With HSE03, we obtain for AlInZnO4 (Imma, No. 74) (uniaxially strained by -4.5% along [010]) a calculated E_gap of 3.76 eV. With GGA-PBEsol, we obtain for a 2D form of Cd2PCl (uniaxially strained in-plane by +0.8%, normal to a shortest lattice vector) a calculated E_gap of 0.00 eV. With DFT-LDA, we obtain for InCu2ScO4 (C2/m, No. 12) a minimum distance from In to its nearest neighbors of 2.152 Å and a distance from indium to the furthest atom in its first coordination sphere of 2.180 Å. With GGA-PBEsol, we obtain for wurtzite InP (P63mc) a cell volume per atom of 25.3 Å³ per atom. As measured, InP (F-43m) has a volume of 25.41 Å³/atom (diffraction). Calculations on YIn2GaO6 (R3) (+2% uniaxial strain along [1-100]) with GGA-PBE yield a unit-cell parameter c of 14.49 Å, a volumetric mass density of 6.295 g/cm³, a mean nearest-neighbour distance of 2.081 Å, a minimum distance from Ga to its nearest neighbors of 1.968 Å, a distance from gallium to the furthest atom in its first coordination sphere of 2.180 Å and a ⟨ε⊥⟩ of -0.699 %. Calculations on CdAs2 (I4_122, No. 98) with PBEsol+D3(BJ) yield a cell volume per atom of 23.3 Å³ per atom. With GGA-PBE, we obtain for PbK2O3 (Cmcm, No. 63) (remark: doubtful) a hole effective mass mh* harmonically averaged over directions of 2.061 m0. With PET-OMat-S (machine-learned potential), we obtain for Mo3Mn3IrPd (Pm) an enthalpy of formation of -0.01 eV atom⁻¹. With PET-OMat-S (machine-learned potential), we obtain for MnCoIn2 (Fm-3m) (at 3 GPa) a cell volume per atom of 15.3 Å³ per atom. Calculations on Sn3As4 (I-43d, No. 220) with rev-vdW-DF2 yield an enthalpy of formation of 0.13 eV atom⁻¹. With PET-OMat-S (machine-learned potential), we obtain for NbTi (Cmmm, No. 65) a bulk modulus K of 128 GPa. With PET-OMAD-S (machine-learned potential), we obtain for Mg3Se2S (Imm2, No. 44) a bulk modulus K of 49 GPa. Calculations on Sc2AlN3 (Immm) with GGA-PBEsol yield a lattice parameter along the a axis of 3.061 Å, a unit cell dimension b of 4.419 Å, a unit-cell parameter c of 9.157 Å, a volumetric mass density of 4.261 g/cm³, a mean nearest-neighbour distance of 2.126 Å and a minimum distance from Sc to its nearest neighbors of 2.160 Å. With GGA-PBEsol, we obtain for GePbCSn (P3m1, No. 156) an enthalpy of formation of 0.75 eV atom⁻¹. Calculations on 3R-MoS2 (R3m) (at 1 GPa) with DFT-LDA yield a cell volume per atom of 16.6 Å³ per atom. In the lab, MoS2 (R3m) at ambient pressure shows a volume of 17.73 Å³/atom (diffraction). Calculations on MoWV2S8 (P-6m2, No. 187) (-1.5% (0001) biaxial strain) with RPBE yield a net spin moment of 0.12 μ_B/atom. Calculations on Sr2SbTaO6 (I4/m) with GGA-PBEsol yield a calculated minimum direct energy gap of 1.807 eV. With r²SCAN, we obtain for Zr3SrO6 (R32, No. 155) (under 15 GPa) a cell volume per atom of 12.2 Å³ per atom. Calculations on Li4H3O3I (P21/m) with GGA-PBE yield a ΘD (elastic) of 267.8 K. With GGA-PBEsol, we obtain for NbAlO4 (P-1, No. 2) an enthalpy of formation of -2.78 eV atom⁻¹. With DFT-LDA, we obtain for Cr2WMoSr4O12 (I4/mmm, No. 139) (remark: not the ground state) a lattice parameter along the a axis of 5.486 Å, a unit-cell parameter c of 15.30 Å, a volumetric mass density of 6.681 g/cm³ and a mean nearest-neighbour distance of 2.052 Å. With PET-OMat-S (machine-learned potential), we obtain for Na2CoRuO4 (C2/m) (+2.4% biaxial strain in the (100) plane) an elastic strain energy of 7.461 meV/atom and an average in-plane stress (tensile positive) of 4.424 GPa. Calculations on zinc-blende GaN (F-43m, No. 216) (uniaxially strained by +0.75% along [001]) with DFT-LDA yield a calculated E_gap of 1.53 eV. In experiments on unstrained GaN (zincblende, F-43m), the band gap is 3.3 eV (0 K). With PBEsol+U, we obtain for FeZnC2O6 (R-3, No. 148) a maximum atom-resolved spin moment of 3.726 μ_B. Calculations on ordered Ge0.375Si0.625 (Amm2, No. 38) (under biaxial strain of +2% in the (100) plane, other dimensions fixed) with GGA-PBEsol yield an elastic strain energy of 10.53 meV/atom and an average in-plane stress (tensile positive) of 3.859 GPa. With GGA-PBE, we obtain for Ta2LiNaO4 (P-3m1, No. 164) (under biaxial strain of +1.6% in the (0001) plane, other dimensions fixed) an elastic strain energy of 8.213 meV/atom and an average in-plane stress (tensile positive) of 7.834 GPa. With SevenNet-l3i5 (machine-learned potential), we obtain for FeMnBi2O6 (R3, No. 146) (+3% (0001) biaxial strain) an elastic strain energy of 16.63 meV/atom and an average in-plane stress (tensile positive) of 6.822 GPa. Calculations on ordered AlSe0.625S0.375 (P3m1, No. 156) with PET-OMat-S+D3(BJ) (machine-learned potential) (remark: without LO-TO splitting) yield a top zone-centre optical mode of 469 1/cm. With GGA-PBE, we obtain for Hg2O (Pn-3m) a lowest optical-branch frequency at the BZ center (negative for an imaginary mode) of -246.5 1/cm. With PW91, we obtain for Zr2CTl MAX phase an average DOS within approximately ±0.2 eV of the Fermi level of 0.309 states/eV per atom. Calculations on beta-InSe (P6_3/mmc, No. 194) with PBE+D3(BJ) yield a cell volume per atom of 29.2 Å³ per atom. Calculations on SnPbO3 (P4mm, No. 99) (under 4 GPa) with GGA-PBE yield a relative enthalpy ΔH vs. the Pm-3m polymorph of -21.96 meV/atom.